Computed values

We ran r2SCAN on orthorhombic FeRu<sub>5</sub> [Amm2] and found that its formation energy is 0.05 eV/atom. In experiments on PtAl (P213), the formation enthalpy is -199.9 kJ/mol, or -1.036 eV/atom (quoted from the de Boer and Pretorius compilations). When PtAl [C2/m] is calculated with r2SCAN, the formation energy is -1.03 eV/atom. When Co2PdPtGe2 [P4mm] is calculated with r2SCAN, the formation energy is -0.20 eV/atom. We ran r2SCAN on NiRu4Al5 [P4/mmm] and found that its formation energy is -0.72 eV/atom. We ran r2SCAN on orthorhombic Lu<sub>2</sub>ReB<sub>6</sub> [Pbam] and found that its formation energy is -0.75 eV/atom. We ran r2SCAN on tetragonal ZnRuTeO<sub>6</sub> [P4<sub>2</sub>nm] and found that its formation energy is -1.24 eV/atom. We ran r2SCAN+rVV10 on C7H8AgN5O3 [P-1] and found that its formation energy is -0.11 eV/atom. We ran r2SCAN on NaLiThF6 [P42nm] and found that its formation energy is -3.75 eV/atom.